{"compound": "ZnCu₂I₃Cl", "space_group": "No. 8", "method": "r2SCAN meta-GGA", "crystal density [g/cm³]": 4.982, "mean nearest-neighbour distance [angstrom]": 2.461, "a-axis lattice constant [angstrom]": 8.502, "b [angstrom]": 8.268, "c lattice constant [angstrom]": 5.776, "angle β between the conventional lattice vectors a and c [deg]": 92.19}
{"compound": "Li₂BaTe₂", "space_group": "No. 139", "method": "revTPSS", "mean atomic volume [Å^3/atom]": 28}
{"compound": "Ce₂TeH₄", "space_group": "No. 166", "method": "HSE06 hybrid DFT", "magnetic moment [μB/atom]": 0.3}
{"compound": "ZnTi₂N MAX phase", "system": "ε_[1-100] = -1.2%, uniaxial", "method": "MACE-MPA-0 (machine-learned potential)", "E_strain [meV/atom]": 1.264, "uniaxial stress σ (positive in tension) [GPa]": -2.499}
{"compound": "half-Heusler CoTiSb", "system": "biaxially strained by +1.5% in the (001) plane", "method": "AM05", "remark": "doubtful", "m_e* [m_e]": 2.28}
{"compound": "Al₄YSr", "space_group": "No. 216", "system": "biaxially strained by +0.5% in the (110) plane", "method": "r2SCAN+SOC", "mean atomic volume [Å^3/atom]": 22}
{"compound": "Y₂Ge₂O₇", "space_group": "No. 12", "method": "MS1", "mean atomic volume [Å^3/atom]": 14, "experiment": "Y2Ge2O7 (P43212): volume 13.01 Å³/atom (295 K, diffraction)"}
{"compound": "In₂Pd", "space_group": "No. 140", "system": "biaxially strained by +1.6% in the (100) plane", "method": "r2SCAN meta-GGA", "remark": "without LO-TO splitting", "highest-frequency Γ mode without LO–TO splitting [cm⁻¹]": 187}
{"compound": "Ti₂Hf₂N₃", "space_group": "No. 139", "method": "r2SCAN meta-GGA", "phonon contribution to the basal-plane electrical resistivity at room temperature [μΩ-cm]": 44.16, "phonon-limited resistivity along the c axis at room temperature [μΩ-cm]": 39.50, "electron-phonon coupling constant λ": 0.592, "electronic MFP λ_e (T = 300 K) [nm]": 4.013}
{"compound": "HgCu₂SiSe₂Te₂", "space_group": "No. 42", "method": "DFT (PBEsol)", "lowest optical phonon frequency at Γ (imaginary shown as negative) [cm⁻¹]": 26.96}
{"compound": "Al₈Pt₃Ni", "space_group": "No. 221", "method": "r2SCAN+rVV10", "formation enthalpy [eV per atom]": -0.8}
{"compound": "Sn₃Pt₄Ti₄Si", "space_group": "No. 25", "system": "in the unit cell of Ti₄Pt₄Ge₃Si", "method": "mTASK", "calculated energy gap [eV]": 1.4}
{"compound": "ZrScTe", "space_group": "No. 129", "method": "DFT-LDA", "remark": "doubtful: it includes the strain energy of another functional's geometry", "formation enthalpy [eV per atom]": -0.8}
{"compound": "Ca2ZnTe2S", "space_group": "Immm", "method": "optB88-vdW", "formation enthalpy [eV per atom]": -1.4}
{"compound": "NaLiCdTiO4", "space_group": "I-4", "system": "+1.5% biaxial strain in the (001) plane", "method": "HSE06+BSE", "binding energy of the first direct exciton [eV]": 0.766, "spectral position of the lowest-energy bright exciton [eV]": 4.463, "n_BSE(589 nm)": 1.995}
{"compound": "Ag2SnF6", "space_group": "P-31m", "system": "on the lattice of Na2SnF6", "method": "DFT (PBEsol)", "lowest optical phonon frequency at Γ (imaginary shown as negative) [cm⁻¹]": -56.86}
{"compound": "HfVO4", "space_group": "I41md", "method": "r2SCAN meta-GGA", "a-axis lattice constant [angstrom]": 6.635, "c lattice constant [angstrom]": 6.088, "crystal density [g/cm³]": 7.271, "mean nearest-neighbour distance [angstrom]": 1.936}
{"compound": "B1 KF", "system": "biaxially strained by +1.6% in the (111) plane", "method": "SCAN", "mean atomic volume [Å^3/atom]": 19, "experiment": "unstrained KF (Fm-3m): volume 19.11 Å³/atom (diffraction)"}
{"compound": "Al₂CuZr₂", "space_group": "No. 127", "method": "r2SCAN meta-GGA", "calculated energy gap [eV]": 0.0}
{"compound": "Nb2W5", "space_group": "R-3m", "system": "+0.5% biaxial strain in the (0001) plane", "method": "HSE06 hybrid DFT", "mean atomic volume [Å^3/atom]": 16}
{"compound": "Zn₂Ni₂NbTi", "space_group": "No. 164", "system": "ε_[1-100] = -1%, uniaxial", "method": "PET-OMat-S (machine-learned potential)", "E_strain [meV/atom]": 0.850, "uniaxial stress σ (positive in tension) [GPa]": -2.010}
{"compound": "PbSn₃Cs₄Sb₄", "space_group": "No. 156", "method": "DFT-LDA", "calculated energy gap [eV]": 0.4}
{"compound": "CaMgAu2Zn", "space_group": "F222", "method": "DFT (PBEsol)", "electronic density of states near the Fermi level (within about 0.4 eV) [states/eV per atom]": 0.420}
{"compound": "Cu₂NiLa", "space_group": "No. 166", "method": "optB86b-vdW", "electronic density of states near the Fermi level (within about 0.2 eV) [states/eV per atom]": 0.867, "Fermi velocity averaged over the Fermi surface [10⁵ m/s]": 2.911}
{"compound": "MgBaTe₂", "space_group": "No. 123", "method": "SCAN+rVV10", "mean atomic volume [Å^3/atom]": 36}
{"compound": "AgTlSe", "space_group": "No. 129", "system": "in the unit cell of KAgSe", "method": "HSE06 hybrid DFT", "mean nearest-neighbour distance [angstrom]": 2.976, "⟨d_NN⟩ (Tl site, 9-fold coordination) [angstrom]": 3.407}
{"compound": "SnAlTe₃", "space_group": "No. 162", "method": "rVV10", "calculated lowest direct bandgap [eV]": 0.419}
{"compound": "Pt5Tl", "space_group": "Cmmm", "method": "r2SCAN meta-GGA", "mean atomic volume [Å^3/atom]": 16}
{"compound": "Zn₂RuGe", "space_group": "No. 194", "method": "r2SCAN meta-GGA", "mean atomic volume [Å^3/atom]": 15}
{"compound": "MoTiSi", "space_group": "No. 46", "method": "r2SCAN meta-GGA", "mean atomic volume [Å^3/atom]": 15}
{"compound": "InAl₃Zn₂O₈", "space_group": "No. 166", "method": "r2SCAN meta-GGA", "mean atomic volume [Å^3/atom]": 10}
{"compound": "CdPb₃Te₄", "space_group": "No. 12", "method": "r2SCAN meta-GGA", "mean atomic volume [Å^3/atom]": 33}